First-principles data

r2SCAN+rVV10 predicts that ordered Na2Se0.5S0.5 (space group P4/mmm) has a shear modulus of elasticity of 18 GPa and a modulus of elasticity in tension of 45 GPa.

G0W0 with spin-orbit coupling predicts that In5P3S3 (space group Pmm2) has a calculated E_g of 1.87 eV.

r2SCAN+U predicts that a neutral O vacancy defect (Vac_O) in huanzalaite (magnesium tungstate) (O-rich) has a ΔE_f of 5.60 eV.

r2SCAN+U+rVV10 gives W17O47 (space group P2/m) a K_0 of 175 GPa.

r2SCAN+U predicts that a neutral Mn vacancy defect (Vac_Mn) in PbMn2F6 (space group Pnma) (Mn-rich) has a ΔE_f of 5.08 eV.

DFT (r2SCAN) predicts that the Ru2SiB2(102) surface (space group I4/mmm) has an electron work function of 4.69 eV.

DFT (r2SCAN) predicts that ThHf2Co9 (space group R-3m) has an E_form of -0.16 eV atom⁻¹.

DFT (r2SCAN) predicts that the FePt2(001) surface (space group I4/mmm) has an electron work function of 5.08 eV.

DFT (r2SCAN) gives the TaRuPd2(111) surface (space group P4/mmm) an E_surf of 2.21 J/m2.

Experimentally, Li2ZrO3 (C2/c) has a density of 4.15 g/cm³. DFT (r2SCAN) gives monoclinic lithium zirconate (space group C2/c) a volumetric mass density of 4.20 g/cc, an energy above the convex hull of competing phases of -19 meV/atom and a cohesive energy (E_coh) of 5.84 eV atom⁻¹.

In the lab, Sc2Si2O7 (C2/m) shows a volume of 11.47 Å³/atom (diffraction). r2SCAN+rVV10 predicts that pyrochlore scandium disilicate has a cell volume per atom of 9.1 Å^3/atom.

DFT (r2SCAN) gives the Mn2Co3Si(100) surface (space group Cmmm) an E_surf of 2.29 J/m2.

r2SCAN+rVV10 predicts that MnSI (space group Pmmn) has a shear modulus of elasticity of 15 GPa and a modulus of elasticity in tension of 38 GPa.

the study of a defect (r2SCAN, against HSE06's band edges) predicts that interstitial Li in Ca3Mg2Cu2P4 (space group P-3m1) has a defect formation enthalpy at mid-gap E_F under the growth conditions most favourable to the defect of 1.17 eV and an interstitial E_f at E_F = E_g/2 (elemental chemical potential) of 0.56 eV.

DFT (r2SCAN) gives Al2CS (space group I-42d) a r2SCAN-calculated ε_inf of 6.02.

DFT (r2SCAN) predicts that La27RhPt17 (space group P1) has a calculated E_g of 0.00 eV.